| Formula | Symmetry | System | Functional | Remark | Result | lab value |
|---|---|---|---|---|---|---|
| HfZrN2 | C2/m, no. 12 | C2/m ordered phase, 50% dissimilar pairs | PBE | - | formation energy -1.76 eV/atom | - |
| Pb2TiZrO6 | P4/mmm | - | r2SCAN | - | formation energy -2.62 eV/atom | - |
| Sr3ZrTi2O9 | Cmmm | -0.75% biaxial strain in the (001) plane | MACE-MPA-0+D3(BJ) (machine-learned potential) | - | volume 12.7 Å³/atom | - |
| PbZrO3 | Pnma, no. 62 | +3% uniaxial strain parallel to [010] | PBEsol | - | longest distance from Zr to its first shell of neighbours 2.148 Å; mean transverse strain -0.938 % | - |
| TaWSe2Te2 | P3m1, no. 156 | - | rev-vdW-DF2 | - | formation energy -0.40 eV/atom | - |
| VMnZn6 | P4/mmm, no. 123 | -0.8% biaxial strain parallel to (001) | LDA | - | volume 12.4 Å³/atom | - |
| HgZnS2 | P3m1, no. 156 | fixed HgZnSe2 cell | Stillinger-Weber (force field) | without LO-TO splitting | highest zone-center phonon 386 cm-1 | - |
| cubic Laves phase SrAl2 | - | - | RPBE | - | lowest optical phonon at the zone centre (negative if imaginary) 128.5 cm⁻¹ | - |
| Li8GeO6 | P6_3cm, no. 185 | - | r2SCAN | - | volume 9.2 Å³/atom | volume 9.37 Å³/atom (diffraction) |
| K2Te | Fm-3m, no. 225 | under 4 GPa pressure | r2SCAN | - | lattice constant a 7.696 Å; density 2.999 g/cm³; mean distance to the nearest neighbour 3.332 Å; shortest distance from Te to its first shell of neighbours 3.332 Å; longest distance from Te to its first shell of neighbours 3.332 Å; change in volume -16.91 % | K2Te (antifluorite, Fm-3m) at ambient pressure: a = 8.168 Å; K2Te (fluorite, Fm-3m) at ambient pressure: density 2.51 g/cm³ (X-ray) |
| Sr2ZrHfO6 | P4/mmm, no. 123 | - | PBE | - | electron effective mass 0.52 m_e | - |
| Li2PbSn | P4/mmm, no. 123 | -1.5% uniaxial strain parallel to [110] | MACE-MPA-0 (machine-learned potential) | - | volume 21.8 Å³/atom | - |
| ZnCd3Se4 | I-42m, no. 121 | - | r2SCAN+rVV10+SOC | - | calculated band gap 0.95 eV | - |
| In2GaAlO4 | P-31m, no. 162 | -0.5% biaxial strain parallel to (0001) | PBE | doubtful | density of states within about 0.4 eV of the Fermi level 0.040 states/eV per atom | - |
| Ba8Bi4OH2 | I4/mmm, no. 139 | - | MACE-MPA-0 (machine-learned potential) | - | shear modulus (Hill average) 17.12 GPa; Young's modulus (Hill average) 42.52 GPa; elastic constant C11 55.36 GPa; elastic constant C12 17.39 GPa; elastic constant C13 12.20 GPa; elastic constant C33 53.01 GPa | - |
| Ga3P2Sb | I-4m2, no. 119 | -4.5% biaxial strain parallel to (110) | PBE | - | energy relative to the unstrained cell 36.49 meV/atom; mean in-plane stress, positive in tension -5.838 GPa | - |